DFT results

Task: estimate the DFT-HSE06 result for sodium lithium calcium phosphide (Na₂Li₂CaP₂) (space group #166) (remark: without LO-TO splitting).
Answer: highest-frequency Γ mode without LO–TO splitting 410 cm^-1

Task: estimate the DFT-PBEsol result for BaPbO3 (space group C2/m).
Answer: volume per atom 18 Å³ per atom
When it is measured, the volume is 15.47 Å³/atom (diffraction).

Q: What does DFT-HSE06 give for NbGeP (space group #129)?
A: The electronic density of states near the Fermi level (within about 0.2 eV) is 0.213 states/eV per atom, the polycrystalline shear modulus in the Voigt-Reuss-Hill approximation is 111.6 GPa, the VRH-averaged elastic modulus E is 275.4 GPa, the elastic stiffness constant C11 is 322.8 GPa, the elastic stiffness constant C12 is 95.69 GPa and the elastic stiffness constant C13 is 75.77 GPa.

Task: estimate the DFT-r2SCAN result for LaYAgAl (space group P4mm).
Answer: in-plane ρλ product 16.82 10⁻¹⁶ Ω m² and out-of-plane (c-axis) ρλ product 21.45 10⁻¹⁶ Ω m²

Q: What does r2SCAN+rVV10 give for IrPtAl2 (space group Fm-3m)?
A: The electronic density of states near the Fermi level (within about 0.2 eV) is 0.568 states/eV per atom and the mean magnitude of the group velocity on the Fermi surface is 5.336 10⁵ m/s.

Q: What does OFR2 give for ordered CdSn₀.₅Ge₀.₅P₂ (space group #82) (+3.6% (100) biaxial strain)?
A: The volume per atom is 24 Å³ per atom.

Task: estimate the DFT-HSE06 result for elpasolite Cs₂LiLaCl₆ (space group #225).
Answer: calculated Eg (direct) 6.423 eV

Q: What does DFT-HSE06 give for Cr3Si-type Nb₃Rh (+1.5% (001) biaxial strain) (remark: without LO-TO splitting)?
A: The highest-frequency Γ mode without LO–TO splitting is 319 cm^-1.

Task: estimate the AM05 result for α-cristobalite SiO2 (space group P41212) (+2% uniaxial strain along [001]).
Answer: volume per atom 16 Å³ per atom
Measurements on unstrained SiO2 (P41212) find a volume of 14.27 Å³/atom (diffraction).

Q: What does DFT-HSE06 give for Ti4GaSi (space group I422)?
A: The lowest zone-center optical phonon frequency (negative if imaginary) is 135.6 cm^-1.

Task: estimate the DFT-PBEsol result for intermetallic Ti₈Mo₂NiPt (space group #139) (-0.75% (100) biaxial strain).
Answer: lowest zone-center optical phonon frequency (negative if imaginary) 48.13 cm^-1

Task: estimate the CHGNet 0.3.0 (machine-learned potential) result for lead magnesium tin selenide (Pb₂MgSnSe₄) (space group #10) (uniaxially strained by +2.25% along [010]).
Answer: lowest zone-center optical phonon frequency (negative if imaginary) -29.14 cm^-1

Q: What does DFT-PBEsol give for LaNaOS (space group #129)?
A: The lowest zone-center optical phonon frequency (negative if imaginary) is 58.87 cm^-1, the ⟨ε∞⟩ is 5.067, the orientationally averaged refractive index in the long-wavelength limit is 2.251 and the signed birefringence (nε − nω) is -0.110.

Q: What does DFT-HSE06 give for intermetallic TiOsTl₂ (space group #216)?
A: The calculated energy gap is 0.0 eV.

Q: What does DFT (LDA) give for intermetallic RuGa₂ (space group #70)?
A: The calculated energy gap is 0.2 eV.
Experiment gives RuGa2 (Fddd) a band gap of 0.36 eV (polycrystal, 95% dense, Arrhenius fit of resistivity above 500 K).

Q: What does MACE-MPA-0 (machine-learned potential) give for yttrium scandium silver selenide (Y₂Sc₃AgSe₈) (space group #160)?
A: The elastic stiffness constant C44 is 8.82 GPa, the ν_VRH is 0.402, the polycrystalline longitudinal sound velocity is 3.798 km/s, the transverse elastic wave velocity in the polycrystal is 1.541 km/s and the Debye temperature ΘD from the average sound velocity is 172.3 K.

Task: estimate the DFT-HSE06 result for intermetallic Ir₄Co (space group #166).
Answer: net magnetization 0.4 μB/atom

Task: estimate the MACE-MPA-0 (machine-learned potential) result for BaCu2O2 (space group I41/amd).
Answer: heat of formation -1.4 eV atom⁻¹

Q: What does PBEsol+SOC give for zinc blende MnO?
A: The electronic density of states near the Fermi level (within about 0.4 eV) is 0.334 states/eV per atom, the largest on-site spin moment is 4.399 μ_B and the max. abs. orbital moment on a single atom is 0.002 μ_B.
When MnO (Fm-3m) is measured, the ordered moment is 4.892 μB (for Mn, bulk).

Task: estimate the DFT-PBEsol result for ordered Ba₀.₅Sr₀.₅S₀.₂₅Se₀.₇₅ (space group #47).
Answer: volume per atom 32 Å³ per atom

Q: What does DFT-r2SCAN give for CrCo5 (space group P-62m) (remark: doubtful)?
A: The heat of formation is 0.1 eV atom⁻¹.

Q: What does DD-r2SCANH give for CsRbAu2O4 (space group Amm2) (at 1 GPa)?
A: The calculated Eg (direct) is 5.302 eV.

Q: What does r2SCAN+D3(BJ) give for ScSb₃STe₅ (space group #6)?
A: The ρ_calc is 5.771 g/cc, the average nearest-neighbor distance ⟨dNN⟩ is 2.820 angstrom, the cell parameter a is 7.352 angstrom, the unit cell dimension b is 4.130 angstrom, the c is 10.54 angstrom and the cell angle beta (conventional cell) is 103.8 °.

Task: estimate the DFT-r2SCAN result for RbLi2O3 (space group Imm2).
Answer: volume per atom 14 Å³ per atom

Q: What does SevenNet-0 (machine-learned potential) give for LuSbSe (space group #139)?
A: The volume per atom is 25 Å³ per atom.

Q: What does DFT-r2SCAN give for rubidium lithium mercury fluoride (RbLiHgF₆) (space group #149) (in the unit cell of KLiHgF₆) (remark: without LO-TO splitting)?
A: The highest-frequency Γ mode without LO–TO splitting is 474 cm^-1.

Q: What does DFT-HSE06 give for intermetallic VPd₃ (space group #166) (remark: doubtful)?
A: The volume per atom is 15 Å³ per atom.
When VPd3 (I4/mmm) is measured, the volume is 14.34 Å³/atom (diffraction).

Q: What does DFT-HSE06 give for rubidium tin indium bromide (RbSnInBr₆) (space group #149)?
A: The bulk modulus B0 is 11 GPa.

Q: What does vdW-DF-cx give for scandium selenide (ScSe) (space group #187)?
A: The electronic density of states near the Fermi level (within about 0.2 eV) is 1.382 states/eV per atom, the mean magnitude of the group velocity on the Fermi surface is 2.275 10⁵ m/s and the total-energy difference E − E_P63/mmc is 103.4 meV per atom.

Q: What does HISS give for PtTe2 (space group Pnnm)?
A: The electronic density of states near the Fermi level (within about 0.2 eV) is 0.552 states/eV per atom.

Task: estimate the DD-r2SCANH result for ZrPtGe (space group F-43m) (at 6 GPa).
Answer: calculated Eg (direct) 2.483 eV

Task: estimate the r2SCAN+rVV10 result for Ti4NbCo3 (space group P4/mmm) (remark: doubtful: the cells may be in different spin or electronic states, so their differences needn't come from the stated change).
Answer: electronic density of states near the Fermi level (within about 0.2 eV) 0.722 states/eV per atom